Calculated properties

[DFT-r2SCAN] ZrP2 (space group P4/nmm): shear modulus G = 44 GPa, Young modulus = 120 GPa
[DFT-r2SCAN] B20 RuGe (space group P213): computed VBM–CBM gap = 0.2 eV [experiment: band gap = 0.15 eV (B20 cubic, ceramic, electrical resistivity)]
[DFT-HSE06] ordered BeGe0.5Si0.5P2 (space group I-4, #82): computed minimum vertical gap between the valence and conduction bands = 1.93 eV, computed energy gap including spin-orbit interaction = 1.55 eV
[DFT-r2SCAN] Ti4NiGa10Ge (space group I4/mmm, #139): net spin moment = 0.0 Bohr magnetons per atom
[DFT-PBEsol] Ti2Al3 (201) surface (space group C2/m, #12): electron work function = 4.4 eV
[DFT-HSE06] ordered Cd0.5Zn0.5SnO3 (space group Ibca, #73): computed minimum vertical gap between the valence and conduction bands = 2.19 eV, computed energy gap including spin-orbit interaction = 2.19 eV
[DFT-r2SCAN] ordered Sr0.5Ca0.5O2H (space group P-1, #2): computed minimum vertical gap between the valence and conduction bands = 3.61 eV
[DFT-r2SCAN] LiSr2BiSe (space group P21/m, #11): net spin moment = 0.0 Bohr magnetons per atom